First-principles data

Q: What does DFT (r2SCAN) give for the tetragonal Ru2PtCoAl2 (110) surface in P4mm (6.2 Å film) (remark: doubtful)?
A: The electron work function is 4.87 eV.

Experimentally, the (111) surface of LaB6 (Pm-3m) has a work function of 2.8 eV (single crystal, (111) face, 300 K, field-emission retarding potential).
Q: What does DFT (PBEsol) give for the (111) surface of LaB6 in Pm-3m (11.9 Å film)?
A: The electron work function is 4.05 eV.